## CaAl₂Si₆O₁₆ (No. 1)
DFT-r2SCAN results
enthalpy of formation: -3.12 eV per atom
measured: CaAl2Si6O16 (phase not stated): formation enthalpy -1828 kcal/mol (298 K)

## Lu₂Zr₂O₇ (No. 12)
r2SCAN, averaged at 300 K, over all directions results
mean hole effective mass m_h*: 3.06 m_e

## BiCuOSe (No. 129)
DFT-r2SCAN results
enthalpy of formation: -0.72 eV per atom

## kesterite-type Cu₂ZnGeS₄
DFT-HSE06 results
computed direct band gap: 1.91 eV
computed band gap with SOC: 1.90 eV
measured: band gap 2.07 eV (300 K, optical transmission)

## CaEr2Fe4Ge4 (Immm)
DFT-r2SCAN results
cell volume per atom: 17.6 Å3/atom

## ε-Ag₂V₄O₁₁
r2SCAN+rVV10 results
density ρ: 4.98 g cm⁻³
decomposition energy ΔE_d (compound minus competing phases): -1 meV atom⁻¹
E_coh per atom: 5.53 eV per atom

## Sr₂Au₅Zn₅(120) surface (No. 47)
DFT-r2SCAN results
surface energy per unit area: 0.84 J/m2

## LaRhO₃ (No. 62)
r2SCANh results
computed VBM–CBM gap: 1.73 eV
measured: band gap 1.6 eV (perovskite, approximate value)